Compound & Space group & Method & Remark & Mean atomic volume [Å³/atom] & lab value \\
\hline
K$_{2}$AcSbTe$_{4}$ & P2/m, No. 10 & r2SCAN+SOC & - & 39.0 & - \\
Cd$_{2}$MgS$_{2}$Te & P3m1, No. 156 & MS1 & - & 27.8 & - \\
zircon-type ScPO$_{4}$ & - & r²SCAN & - & 10.5 & volume 10.50 Å³/atom (diffraction) \\
PtPdNi$_{2}$Si$_{2}$ & P4mm, No. 99 & HSE06 & - & 12.5 & - \\
NbTaMo4 & Cmm2 & r²SCAN & - & 16.3 & - \\
Sm2ZnIn & P4/mmm & HSE06 & doubtful: the cells may be in different spin or electronic states, so their differences needn't come from the stated change & 30.4 & - \\
Pd$_{5}$Al & C2/m, No. 12 & GGA-PBEsol & - & 14.4 & - \\
rutile GeO$_{2}$ & - & vdW-DF3-opt1 & - & 9.5 & volume 9.23 Å³/atom (diffraction) \\
CuHg$_{2}$GaS$_{4}$ & I$\bar{4}$, No. 82 & PET-OMat-S (machine-learned potential) & - & 22.7 & - \\
NbTi$_{3}$Ge$_{2}$ & I4mm, No. 107 & r²SCAN & - & 16.3 & - \\
Pt$_{2}$Zn$_{2}$Si & P$\bar{3}$m1, No. 164 & r²SCAN & - & 15.6 & - \\
AgCu & Pm$\bar{3}$m, No. 221 & optB88-vdW & - & 14.9 & - \\